DFT results

PBE gives Sr2TiRuO6 [I4/m] a density of states within about 0.2 eV of the Fermi energy of 0.247 states/eV per atom, a spin polarisation of the electronic states near the Fermi level of -80.97 % and a highest spin magnetic moment among all atomic sites of 1.372 μ_B.
r2SCAN predicts that SnCdSeTe [Pm] (constrained to the SnGeSeTe lattice) has a density of states within about 0.2 eV of the Fermi energy of 0.128 states/eV per atom.
LDA (VWN) predicts that a sheet of HfSnSe4 (on the lattice of HfSnS4) has a density of states within about 0.2 eV of the Fermi energy of 0.204 states/eV per atom.
PBE gives TiNbGa2 [Pmmm] (under biaxial strain of -2.25% in the (001) plane, other dimensions fixed) a density of states within about 0.2 eV of the Fermi energy of 0.490 states/eV per atom, a mean Fermi velocity ⟨vF⟩ of 4.829 10⁵ m/s, a strain-induced change in total energy of 16.49 meV/atom and a direction-averaged in-plane stress σip (positive for tension) of -7.737 GPa.
PBEsol gives Nb3Mo3CuAl [R3] (under +2.4% shear between [11-20] and [0001]) a density of states within about 0.2 eV of the Fermi energy of 1.025 states/eV per atom, a strain-induced change in total energy of 2.860 meV/atom and a shearing stress (τ) of 2.478 GPa.
PBEsol gives CoPdSi2 [P4mm] (remark: doubtful) a density of states within about 0.2 eV of the Fermi energy of 0.477 states/eV per atom.
PBEsol predicts that fct CoPt (under 3 GPa pressure) has a density of states within about 0.2 eV of the Fermi energy of 1.093 states/eV per atom, a mean Fermi velocity ⟨vF⟩ of 3.927 10⁵ m/s, a spin polarisation of the electronic states near the Fermi level of -60.75 %, a highest spin magnetic moment among all atomic sites of 1.802 μ_B, a ħω_p (directional average) of 7.136 eV and an intraband plasma frequency ωp (E ∥ ab) of 7.355 eV. When CoPt (P4/mmm) is measured, the ordered moment is 1.7 μB (for Co, on a powder).
PBE+SOC gives white tin (Sn) (ε_biax = +3% in the (001) plane) a density of states within about 0.2 eV of the Fermi energy of 0.537 states/eV per atom and a mean Fermi velocity ⟨vF⟩ of 11.92 10⁵ m/s.